crystal, space group, lab value, method, formation energy [eV/atom]
Au2 Ti1, I4/mmm, -, SCAN, -0.65
RbBO2 (rubidium metaborate), R-3c, formation enthalpy = -971 kJ/mol (298 K), DFT-LDA, -2.52
rocksalt chromium nitride, -, formation enthalpy = -125 kJ/mol (298 K), r2SCAN0, -0.99
ScCl3 (scandium chloride), R-3, "formation enthalpy = -930 kJ/mol, or -2.4 eV/atom (298 K, thermochemical tables)", RPBE, -2.11
PtSe2 (platinum diselenide), P-3m1, -, vdW-DF-cx, -0.38
LiCaAlF6 (LiCAF), P-31c, -, DFT (PBEsol), -3.59
Eu2 Ge2 O1 S6 Zn1, P-421m, -, r2SCAN+D3, -1.44
Na3Si17, Fd-3m, -, revTPSS, -0.03